Simulation summary

According to LDA, monoclinic Zn3S2Se (space group Cm) (ordered, space group Imm2) has a volume of 19.6 Å³ per atom.

At the PBEsol level, tetragonal Hf2CdP2 (space group P4mm) (under 10 GPa pressure) shows a volume of 20.8 Å³ per atom.

According to PBE, orthorhombic ZrSi (space group Cmmm) has a volume of 18.4 Å³ per atom. Experiment gives ZrSi (Cmcm) a volume of 17.49 Å³/atom (diffraction).

At the LDA level, rhombohedral CsRbPtCl3Br3 (space group R3m) shows a volume of 27.6 Å³ per atom.

At the PBEsol level, Ti4NbC2N3 (space group R3m) shows a volume of 9.8 Å³ per atom.

At the PET-OMat-S+D3(BJ) (machine-learned potential) level, chalcopyrite CuInSe2 (space group I-42d) shows a volume of 24.3 Å³ per atom. In the lab, it shows a volume of 24.26 Å³/atom (diffraction).

At the PBE+U level, Gd4Mn2P5 (space group P-3m1) shows a volume of 20.6 Å³ per atom.

At the WC level, orthorhombic Ta2AuMg (space group Pmmm) shows a volume of 17.5 Å³ per atom.

At the PBE level, orthorhombic SnHfSiO6 (space group P2221) (P2221 atomic arrangement with 0% mixed pairs) shows a volume of 20.3 Å³ per atom.

According to r2SCAN, calcite-type GaBO3 (space group R-3c) has a volume of 8.6 Å³ per atom. When it is measured, the volume is 8.53 Å³/atom (100 K, diffraction).

At the LDA level, trigonal Mg3SiSe (space group P3m1) shows a volume of 21.3 Å³ per atom.

According to SevenNet-l3i5 (machine-learned potential), tetragonal MnFeCo3Ni3 (space group P-4m2) ((001) biaxial strain, ε = -2%) has a volume of 10.8 Å³ per atom.

According to PBE, tetragonal MnCo7 (space group P4/mmm) ((110) biaxial strain, ε = +2%) has a volume of 11.6 Å³ per atom.

At the PBEsol level, monoclinic ZrV3O8 (space group C2/m) shows a volume of 10.4 Å³ per atom.

At the SevenNet-0 (machine-learned potential) level, α-Si3N4 (space group P31c) (-3% uniaxial strain along [1-100]) shows a volume of 10.5 Å³ per atom. Measurements on unstrained Si3N4 (P31c) find a volume of 10.49 Å³/atom (diffraction).

At the r2SCAN+D3(BJ) level, trigonal HfPtS4 (space group P3m1) shows a volume of 20.9 Å³ per atom.